DFT-PBE gives tetragonal MnZn3 (space group No. 123) (-0.8% (001) biaxial strain) an out-of-plane strain ε⊥ for the (001) orientation of 0.794 %.
When GaAs (F-43m) is measured, the bulk modulus is 74.8 GPa (zincblende). MACE-MPA-0 (machine-learned potential) gives GaAs a bulk elastic modulus of 65 GPa.
revPBE gives Li4Au2SiSn (space group R3m) an E_f of -0.5 eV atom⁻¹.
DFT-PBE predicts that orthorhombic SnSi2 (space group No. 44) (remark: doubtful: the gap is so narrow that the bands may be inverted) has a hole eff. mass (directional harmonic avg.) of 0.124 m0.
DFT-r2SCAN predicts that monoclinic AgIn (space group No. 12) (-2.4% (001) biaxial strain) has a largest Ag–ligand distance in the first coordination shell of 3.479 Å and an out-of-plane strain ε⊥ for the (001) orientation of 1.656 %.
MACE-MPA-0 (machine-learned potential) gives cubic In2AuSb (space group No. 216) a second-order elastic constant C11 of 55.43 GPa, a second-order elastic constant C12 of 56.89 GPa and a second-order elastic constant C44 of -13.13 GPa.
DFT-PBE predicts that monoclinic HfVO4 (space group No. 7) (under 4 GPa pressure) has a net magnetic moment μ of 0.2 Bohr magnetons per atom.
DFT (LDA) gives Li2NiIn (space group F-43m) a cell volume per atom of 14 Å³/atom.
Experimentally, Mg0.5Zn0.5O (alloy) has a band gap of 4.5 eV (film). HSE06@PBE predicts that MgZnO2 (space group R-3m) (-1% uniaxial strain along [0001]) has a calculated band gap Eg of 4.5 eV.
DFT-PBEsol predicts that rhombohedral ordered W0.5Mo0.5C (space group No. 166) has a near-Fermi-level density of states (DOS, window half-width ≈ 0.2 eV) of 0.566 states/eV per atom and a ⟨vF⟩ of 6.250 10⁵ m/s.
Measurements on unstrained BiCu3S3 (P212121) find a volume of 19.26 Å³/atom (diffraction). PET-OMAD-S+D3(BJ) (machine-learned potential) predicts that rhombohedral BiCu3S3 (space group No. 148) (-1.6% (0001) biaxial strain) has a cell volume per atom of 17 Å³/atom.
DFT-r2SCAN gives Sc3AlN4 (space group Cm) a cell volume per atom of 13 Å³/atom.
In experiments on unstrained Se (grey (trigonal), P3121), the band gap is 1.8 eV. HSE06@PBE predicts that trigonal Se (space group P3221) (-1.5% uniaxial strain along [11-20]) has a calculated band gap Eg of 1.5 eV.
DFT-PBE gives a two-dimensional crystal of Sb2STe2 a VBM depth below vacuum of 5.2 eV.
DFT (LDA) predicts that Si5C7 (space group Amm2) (at 1.5 GPa) has a near-Fermi-level density of states (DOS, window half-width ≈ 0.4 eV) of 0.243 states/eV per atom.
DFT-PBEsol gives monoclinic PbSi3C4 (space group No. 8) (fixed SnSi3C4 cell) a ⟨dNN⟩ of 1.907 Å and an average Pb-site bond length (4 nearest neighbors) of 2.141 Å.